DFT results

crystal  space group  functional  B_0 [GPa]  observed
WIr₂  Cmcm  r²SCAN  371  -
Y2NiAl4Si2  I4/mmm  r²SCAN  101  -
sodium carbodiimide  C2/m  r²SCAN  48  -
Ti₉C₂O₄  P3̄c1  r²SCAN  213  -
Ti2Ge  P63/mmc  r2SCAN+rVV10  141  -
MnPt₂Se₆  C2/m  r2SCAN+rVV10  39  -
Ta24W7Ga  Fm-3m  r²SCAN  221  -
Sr₃Ni₂O₆  I4/mmm  r²SCAN  124  -
La8P4S3  C2/m  r2SCAN+rVV10  73  -
RuIr₃  I4/mmm  r²SCAN  370  Ir0.75Ru0.25 (alloy, Fm-3m): bulk modulus 332 GPa (X-ray diffraction in a diamond anvil cell)
Ni₃Pt₄  R3  PBEsol  254  -
ScInTe3  Cmc21  r2SCAN+rVV10  27  -
Cu₃TiS₄  I4̄2m  r2SCAN+rVV10  89  -
MgTi₄N₅  R3̄m  r²SCAN  261  -
AlRuO4  P21/c  r²SCAN  235  -
Hf₂Zr₃N₄  C2/m  r²SCAN  225  -
SmFeSi  P4/nmm  r²SCAN  85  -
Pb5Cu2(CO3)(SO4)3(OH)6  Pmn21  r²SCAN  39  -
LiNi4Al3  P4/mmm  r²SCAN  131  -
ordered Ba₁.₅Ca₀.₅Zn  P4mm  r2SCAN+rVV10  17  -
Th₂Cu₂In  Cmmm  PBEsol  87  -
ScAuAl₂  Cmcm  r2SCAN+rVV10  116  -
CaAsP₂  P1̄  r²SCAN  51  -
Cu₂ZnGeTe₂S₂  C2  r²SCAN  66  -
Nb₁₁Ga₄  P2/m  PBEsol  176  -
LaZn₃Ge  I4mm  r²SCAN  81  -
EuMgPd  Pnma  r2SCAN+rVV10  56  -
L12 TiPd₃  -  r²SCAN  199  -
Sc₄Hf₃O₁₂  P1̄  r²SCAN  197  -
BaSiO3  P-1  r²SCAN  66  -
Zr2Ge  I4/mcm  r2SCAN+rVV10  130  -
Cs₂PdBi₂  Cmcm  r2SCAN+rVV10  17  -